First-principles data

According to r2SCAN+D3(BJ), the (001) surface of Ca2CdO3 (space group Immm) (5.0 Å film) has a surface energy of 1.97 J/m2. According to SOGGA, a (110)-cut slab of TiTaWAl (t ≈ 12 Å, outermost Al atoms replaced with Ag) has a calculated band gap of 0.00 eV. At the DFT-PBEsol level, Sn2Pb19S15Se6 (space group #8) (distant dopant pair) shows an interaction energy of the pair (negative for attraction) of -0.002 eV. At the DFT-r2SCAN level, a (100) slab of zinc oxide (ZnO) (space group #62) (19.8 Å thick film) shows an electron affinity of 4.74 eV. Experiment gives ZnO (phase not stated) an electron affinity of 4.1 eV (from conduction band level). At the DFT-PBEsol level, a Se substitutional on I (Se_I) in a sheet of ZrS2I2 (1 in every 12 substituted) shows a net spin moment of the cell of 1 μB and a largest spin moment on one atom of 0.421 μB. At the SG4 level, a Zr substitutional on Sc (Zr_Sc) in MgScNiCu (space group #216) (1 in every 8 substituted) shows a density of states within about 0.4 eV of the Fermi level of 0.666 states/eV per atom. According to DFT-HSE06, a (100) slab of SrNbIr (space group #129) (11.3 Å thick film) has a work function of 3.19 eV. According to DFT-HSE06, a (10-10) slab of LiTl2TiCl6 (space group #148) (6.0 Å thick film) has a net magnetic moment of 0.10 μB/atom. According to vdW-DF, a (100) slab of ScNi2P2 (space group #139) (3.7 Å thick film) has a density of states within about 0.2 eV of the Fermi level of 0.789 states/eV per atom. At the WC level, a neutral Pt-site vacancy (V_Pt) (next to 5 Cu, 1 Ni and 6 Pt) in Pt3NiCu4 (space group #38) (32-atom simulation cell, with respect to the elemental phases) (remark: doubtful: it includes the strain energy of another functional's geometry) shows a formation energy of 1.73 eV. According to DFT-r2SCAN, the (110) surface of ZrPt5Zn4 (space group P4/mmm) (4.1 Å film) (remark: doubtful) has a density of states within about 0.2 eV of the Fermi level of 0.441 states/eV per atom. At the DFT-HSE06 level, Li substituting for Ag in α-AgGaO2 (space group R-3m) (1 in 7) shows a calculated widest gap near the Fermi level of 2.347 eV and a calculated gap between filled and empty levels of 2.347 eV. In experiments on undoped AgGaO2 (α, delafossite, R-3m), the band gap is 2.38 eV. According to DFT-r2SCAN, a (100) slab of RhPdGa (space group #107) (11.6 Å thick film) has a mean distance to the nearest neighbour of 2.504 Å, a distance between the film's outermost nuclei of 10.08 Å and a shortest distance between two atoms of 2.448 Å. At the DFT-r2SCAN level, a (0001) slab of manganese(II) nitride (Mn3N2) (space group #167) (6.8 Å thick film) shows a work function of 4.97 eV. At the PBEsol+DMFT level, Ba4Ir3RhSb4F4 (space group #121) shows a largest lasting moment of a d shell in the paramagnet of 0.093 μB, a largest instantaneous moment of a d shell of 0.991 μB and a mass enhancement of the quasiparticles of 1.025. According to DFT-HSE06, a (311) slab of CaTl3 (space group #221) (4.3 Å thick film) has a calculated band gap of 0.00 eV. When bulk CaTl3 (Pm-3m) is measured, the band gap is 0 eV (a metal, no gap). At the DFT-r2SCAN level, a (110) slab of Pt4PdZn5 (space group #123) (4.0 Å thick film) shows a work function of 4.81 eV. According to DFT-HSE06, the (001) surface of VMoRu (space group P4/nmm) (9.2 Å film) has a calculated band gap of 0.00 eV. According to DFT (LDA), a (100) slab of barium zincate (BaZnO2) (space group #33) (15.8 Å thick film) (remark: doubtful: it includes the strain energy of another functional's geometry) has a surface energy of 0.64 J/m2. According to DFT-PBEsol, a (110) slab of V8Ru (space group #139) (6.3 Å thick film) (remark: doubtful) has a density of states within about 0.2 eV of the Fermi level of 1.389 states/eV per atom. According to DFT-r2SCAN, a (11-20) slab of ordered AlP0.5As0.25Sb0.25 (space group #156) (10.0 Å thick film) has an electron affinity of 3.80 eV. At the DFT-PBEsol level, a Fe substitutional on Ir (Fe_Ir) in LiSr3IrO6 (space group #167) (1 in every 4 substituted) shows a substitution energy of -1.40 eV. According to DFT-HSE06, a (010) slab of HgSbTeI (space group #8) (6.4 Å thick film) has an ionization energy of 5.39 eV. At the DFT-PBEsol level, triiron silicide (Fe3Si) (space group #194) shows a density of states within about 0.4 eV of the Fermi level of 1.137 states/eV per atom, a spin polarisation near the Fermi level of -14.49 % and a largest spin moment on one atom of 1.520 μB. In the lab, Fe3Si (DO3 ordered, Fm-3m) shows an ordered moment of 1.35 μB (for Fe, polarized neutron diffraction). According to DFT-HSE06, NaTlO2 (space group #141) has a calculated widest gap near the Fermi level of 1.744 eV and a calculated gap between filled and empty levels of 1.744 eV. According to r2SCAN+D3(BJ), a neutral O vacancy (site 2 of 3) in Y2ZrO5 (space group C2/c) (32-atom cell, from the pure elements) has a formation energy of 7.11 eV. According to MS1, a sheet of Ta2W2S7Se (space group Cm) (1 layer) has a calculated smallest direct gap of 0.259 eV. According to HSEsol, Zr2Mo3Ge4 (space group #14) has a density of states within about 0.4 eV of the Fermi level of 0.508 states/eV per atom. According to DFT-HSE06, a (11-20) slab of SrNbO3 (space group #167) (11.4 Å thick film) has a calculated band gap of 0.00 eV. At the DFT-PBEsol level, TiAl8 (space group #139) shows a volume of 16.1 Å³/atom. According to vdW-DF3-opt2, a (101) slab of Hf2Ti4In2C (space group #139) (19.6 Å thick film) has a calculated band gap of 0.00 eV. At the HISS level, the (10-11) surface of HfPt2O6 (space group P-31m) (12.5 Å film) shows a calculated band gap of 2.61 eV.